Computed values

Crystal & Symmetry & Case & experiment & Theory & Remark & Result \\
\hline
Co2FeAl & Fm-3m & -3% biaxial strain in the (001) plane & unstrained Co2FeAl (Heusler, Fm-3m): saturation moment per atom 1.3 μB & LDA (VWN) & - & magnetization M 1.18 μB per atom \\
Ti3WRu4 & P4/mmm & - & - & PET-OMat-S (machine-learned potential) & - & E$_f$ -0.50 eV atom⁻¹ \\
iridium triantimonide & Im$\bar{3}$, no. 204 & biaxially strained by -0.8% in the (111) plane & unstrained IrSb3 (skutterudite, Im-3): thermal conductivity 16 W/(m K) (298 K, lattice part), thermal conductivity 20 W/(m K) (polycrystal, 298 K, hot-pressed), thermal conductivity 16 W/(m K) (approximate value) & DFT-r2SCAN & - & lowest zone-centre optic mode frequency (negative when imaginary) 85.32 cm-1; orientation-averaged phonon thermal conductivity at 300 K 18.27 W/mK; κ$_L$ perpendicular to c at 300 K 18.39 W/mK; lattice contribution to the c-axis thermal conductivity at 300 K 18.03 W/mK; average lattice thermal conductivity of the isotopically pure crystal at 300 K 18.46 W/mK \\
NaIn3P2Te2 & P-4m2 & -1% biaxial strain in the (001) plane & - & DFT-HSE06 & - & lowest zone-centre optic mode frequency (negative when imaginary) 26.78 cm-1 \\
MgZn$_4$STe$_4$ & I$\bar{4}$, no. 82 & - & - & DFT-PBEsol & without LO-TO splitting & highest Γ-point phonon frequency 284 cm-1 \\
BaMg3S4 & P63/mmc & - & - & DFT-PBEsol & - & static dielectric constant κ 16.0 \\
lutetium tantalate & P2/c, no. 13 & uniaxially strained by +0.8% along [010] & - & DFT-r2SCAN & without LO-TO splitting & highest Γ-point phonon frequency 821 cm-1 \\
MgScRh & P$\bar{6}$2m, no. 189 & - & - & DFT-r2SCAN & - & E$_f$ -0.62 eV atom⁻¹ \\
In4N3Sb & Pm & - & - & AM05 & - & theoretical E$_g$ 0.00 eV \\
Heusler TiRu$_2$Al & Fm$\bar{3}$m, no. 225 & - & - & mBEEF & - & volume per atom 13.7 Å^3/atom \\
Ga$_2$AlAs$_3$ & P3m1, no. 156 & external pressure of 4 GPa & - & DFT-r2SCAN & - & volume per atom 21.7 Å^3/atom \\
L12 Fe3Pt & Pm-3m & -2.4% biaxial strain in the (110) plane & - & DFT-HSE06 & - & theoretical E$_g$ 0.00 eV \\
magnesium pyrovanadate & C2/m, no. 12 & - & - & DFT-r2SCAN & - & distance from magnesium to the closest atom in its first coordination shell 2.053 angstrom; longest Mg–neighbour distance in the first coordination sphere 2.188 angstrom \\
GaAl$_3$AsSb$_3$ & Amm2, no. 38 & - & - & DFT-PBEsol & - & Debye temperature Θ$_D$ from the average sound velocity 283.2 K \\
InB$_4$P$_5$ & Imm2, no. 44 & - & - & DFT-r2SCAN & - & E$_f$ -0.21 eV atom⁻¹ \\
In$_2$Ga$_2$AlAs$_5$ & Imm2, no. 44 & - & - & r2SCAN+D3(BJ) & - & volume per atom 24.6 Å^3/atom \\
TiCrSi$_3$C$_5$ & P3m1, no. 156 & - & - & DFT-HSE06 & without LO-TO splitting & highest Γ-point phonon frequency 850 cm-1 \\
SrCdNBr & R$\bar{3}$m, no. 166 & - & - & PET-MAD-S 1.6+D3(BJ) (machine-learned potential) & - & volume per atom 20.7 Å^3/atom \\
zirconium molybdate & Pmn2$_1$, no. 31 & - & volume 17.87 Å³/atom (diffraction) & DFT-PBEsol & - & volume per atom 18.0 Å^3/atom \\
TiCuGe & P4/nmm, no. 129 & - & - & DFT-PBEsol & - & compression modulus 151 GPa \\
W2Sn2SSe7 & P3m1 & - & - & r2SCAN+rVV10 & - & E$_f$ -0.30 eV atom⁻¹ \\
ZrNbGe2Sb2 & P4mm & - & - & DFT-HSE06 & - & E$_f$ -0.57 eV atom⁻¹ \\
Mg$_4$BiPN$_6$ & Cm, no. 8 & - & - & DFT-r2SCAN & - & theoretical E$_g$ 1.63 eV \\
cubic tantalum carbide & - & - & - & HSEsol & - & theoretical E$_g$ 0.00 eV \\